According to r²SCAN, ZrMnP [Pnma, No. 62] (remark: the magnetic order is undecided) has a maximum on-site magnetic moment of 2.49 Bohr magnetons, a magnetisation μ$_{0M}$ of 0.55 T, a modulus of the electron spin polarization P(E$_F$) of 29 % and an energetic preference for ferromagnetism over the lowest-lying alternative ordering of 3 meV per magnetic atom. Measurements on it find a saturation moment per atom of 0.6 μB (orthorhombic TiNiSi-type, 2 K, magnetometry).